Computed values

At the HSE06 hybrid DFT level, B20 CrSi shows a calculated electronic band gap of 0.00 eV. When it is measured, the band gap is 0 eV (metallic, no gap). According to rev-vdW-DF2, Ru₃RhSn₈ in P422, No. 89 (+1% (100) biaxial strain) has a calculated electronic band gap of 0.00 eV. At the DFT (PBEsol) level, Ba₂Sn₃O₈ in C2/m, No. 12 (+1.5% (001) biaxial strain) shows a calculated electronic band gap of 2.20 eV. At the r2SCAN meta-GGA level, WP in I41md shows a calculated electronic band gap of 0.00 eV. In the lab, WP (B31, Pnma) shows a band gap of 0 eV (a metal, no gap). At the HSE06 hybrid DFT level, SrZnSi2N4 in I-4 shows a calculated electronic band gap of 3.07 eV. At the r²SCAN+rVV10 level, Sr₂CdTeO₆ in Fm3̄m, No. 225 (with the lattice vectors of Ba₂CdTeO₆) shows a calculated electronic band gap of 1.80 eV. When unstrained Sr2CdTeO6 (P21/c) is measured, the band gap is 3.8 eV (powder, diffuse reflectance). At the HSE06 hybrid DFT level, ScAgS2 in C2 shows a calculated electronic band gap of 1.94 eV. According to N12-SX, WN2 in P-6m2 (+2.4% biaxial strain in the (10-10) plane, other dimensions held) has a calculated electronic band gap of 1.51 eV. At the revTPSS level, ZrTiMo₂Si₂ in P4mm, No. 99 shows a calculated electronic band gap of 0.00 eV. According to HISS, Ti₃TaC in Pm3̄m, No. 221 has a calculated electronic band gap of 0.00 eV. At the DFT-LDA level, KTlCu₂Br₂Cl₂ in C2, No. 5 shows a calculated electronic band gap of 2.29 eV. At the PBEsol+DMFT level, NiAg₅ in Cmmm, No. 65 shows a calculated electronic band gap of 0.00 eV. At the TASK level, Ba2AuInO4 in P4/mmm shows a calculated electronic band gap of 2.68 eV. At the DFT-LDA level, Ca2AuN in R-3m (on the lattice of Ba2AuN) shows a calculated electronic band gap of 0.53 eV. According to HSE12, VMoSi2Ge2 in Cm has a calculated electronic band gap of 0.00 eV. At the DD-RSH-CAM level, RbCsGaF₅ in Pmmm, No. 47 shows a calculated electronic band gap of 12.45 eV. At the r²SCAN+SOC level, Zr₄Nb₃ in I4/mmm, No. 139 shows a calculated electronic band gap of 0.00 eV. At the r²SCAN+D4 level, In₄PAs₂Sb in P4̄m2, No. 115 (remark: doubtful: the gap is so narrow that the bands may be crossed or inverted) shows a calculated electronic band gap of 0.12 eV. At the LDA+SOC level, tetrataenite (NiFe) (+1.5% (110) biaxial strain) shows a calculated electronic band gap of 0.00 eV. At the HSE06+D3 level, RhScBr6 in C2 shows a calculated electronic band gap of 3.03 eV. According to LAK, HgTl₂PbBr₄ in C2/m, No. 12 (-2.25% (010) biaxial strain) has a calculated electronic band gap of 2.45 eV. According to HSE06 hybrid DFT, Nb₂TiSiC₄ in P3m1, No. 156 has a calculated electronic band gap of 0.00 eV. According to TASK, Ag₂GaBO₄ in I4̄, No. 82 (+0.75% (001) biaxial strain) has a calculated electronic band gap of 1.49 eV. At the HSE06 hybrid DFT level, lonsdaleite-type Sn (-0.5% (0001) biaxial strain) shows a calculated electronic band gap of 0.00 eV. Experimentally, unstrained Sn (Fd-3m) has a band gap of 0 eV (at an unstated temperature). According to DFT-LDA, SbTe₂ in C2/m, No. 12 (with the lattice vectors of AsTe₂) has a calculated electronic band gap of 0.00 eV. According to rVV10, TiMo₃S₄Te₄ in P3m1, No. 156 (+1% strain applied along the [112̄0] axis) has a calculated electronic band gap of 0.00 eV. At the DFT-LDA level, 2H-TaSe₂ in P6₃/mmc, No. 194 (+0.8% strain applied along the [11̄00] axis) shows a calculated electronic band gap of 0.00 eV. Experimentally, unstrained TaSe2 (2H, P63/mmc) has a band gap of 0 eV (a metal, no gap). At the HSE06+D3(BJ) level, InGaSSe in Cm, No. 8 shows a calculated electronic band gap of 1.25 eV. According to DFT-LDA, TaW₂Nb in C2/m, No. 12 (with the lattice vectors of TaW₂Mo) has a calculated electronic band gap of 0.00 eV. At the LDA (VWN) level, MgSbSe₂Br in C2/m, No. 12 shows a calculated electronic band gap of 1.43 eV. According to HSE06+D3, Zn3Ga3Te2SeI3 in P31m has a calculated electronic band gap of 1.92 eV. At the DFT (PBEsol) level, HfZrSe₃Te in P3m1, No. 156 (-0.75% strain applied along the [11̄00] axis) shows a calculated electronic band gap of 0.00 eV.